DFT results

When CoAsS (P213) is calculated with r²SCAN (remark: without LO-TO splitting), the highest optical phonon frequency at Γ is 401 1/cm.
When Pd₄Mg₃Al (I4/mmm) is calculated with r2SCAN+SOC, the cell volume per atom is 15.3 Å³/atom.
We ran GGA-PBEsol on Mg₄CdSe₅ (R3m) and found that its electron effective mass is 0.16 m0.
When ZnGa2SnN4 (Pmm2) is calculated with r²SCAN, the cell volume per atom is 12.4 Å³/atom.
When TiPt₄Al₃ (P4/mmm) is calculated with HSE, the lowest Γ-point phonon frequency excluding acoustic modes (imaginary reported as negative) is -53.71 1/cm.
We ran HSE on IrPtGe (F4̄3m) and found that its single-crystal elastic constant C44 is 65.16 GPa, its Voigt-Reuss-Hill Poisson ratio ν_VRH is 0.339, its longitudinal wave velocity of the polycrystalline aggregate is 4.660 km/s, its speed of sound (shear waves, polycrystal) is 2.298 km/s and its θ_D from the mean sound velocity is 305.8 K.
When Ba₃BeN₂Se (P4/mmm) is calculated with mBEEF, the orientationally averaged effective hole mass (harmonic average) is 0.891 m0.
When La₃Ge (Pm3̄m) is calculated with LDA, the cell volume per atom is 26.9 Å³/atom.
We ran r²SCAN on scheelite calcium tungstate (+2% uniaxial strain along [001]) and found that its elastic strain energy is 1.747 meV per atom and its uniaxial stress (tension positive) is 2.121 GPa.
We ran OFR2 on CdSbO₂Cl (P2₁/m) and found that its electron effective mass is 0.75 m0.
We ran GGA-PBEsol on InGa₂B₂Sb₅ (R3m) and found that its lowest Γ-point phonon frequency excluding acoustic modes (imaginary reported as negative) is 29.45 1/cm.
When Ba₂HfSe₄ (I4/mmm) (+0.5% biaxial strain in the (001) plane) is calculated with HSE, the lowest Γ-point phonon frequency excluding acoustic modes (imaginary reported as negative) is 19.48 1/cm.
We ran HISS on Ga₂Al₄N₃As₃ (Cm) (-0.8% uniaxial strain along [100]) (remark: doubtful) and found that its theoretical smallest valence-to-conduction band gap at the same k-point is 0.793 eV.
When ScGaAlN3 (P63mc) is calculated with GGA-PBEsol, the mean long-wavelength refractive index is 2.434 and the n_e − n_o is -0.014.
We ran optB88-vdW on tungsten trifluoride (WF₃) (C2/m) (remark: doubtful: it includes the strain energy of another functional's geometry) and found that its heat of formation is -2.27 eV/atom.
We ran HSE on AuAg (P-6m2) and found that its cell volume per atom is 22.0 Å³/atom.
We ran HSE12 on WNb₂C₃ (Cm) and found that its theoretical E_g is 0.00 eV.
We ran GGA-PBEsol on orthorhombic iridium monosilicide and found that its cell volume per atom is 14.0 Å³/atom. In experiments on it, the volume is 13.99 Å³/atom (diffraction).
We ran BLYP on Sr₂PdCuAs₂ (P6̄m2) and found that its electronic density of states near the Fermi level (within about 0.2 eV) is 0.347 states/eV per atom.
We ran r2SCAN+SOC on ZrAuCuZn (F4̄3m) and found that its heat of formation is -0.39 eV/atom.
When Pb₅Se₄Te (C2/m) (-0.75% uniaxial strain along [001]) is calculated with HISS, the theoretical smallest valence-to-conduction band gap at the same k-point is 0.952 eV, the elastic strain energy is 0.274 meV per atom and the uniaxial stress (tension positive) is -0.382 GPa.
We ran HSE on Ba₂LaNbO₆ (I4/m) (-1.6% uniaxial strain along [100]) and found that its lowest Γ-point phonon frequency excluding acoustic modes (imaginary reported as negative) is -56.56 1/cm.
We ran LDA on hexagonal diamond Si (P63/mmc) (-0.5% uniaxial strain along [0001]) and found that its lowest Γ-point phonon frequency excluding acoustic modes (imaginary reported as negative) is 92.59 1/cm.
We ran rVV10 on SiSbTe₃ (P2₁/m) and found that its heat of formation is 0.03 eV/atom.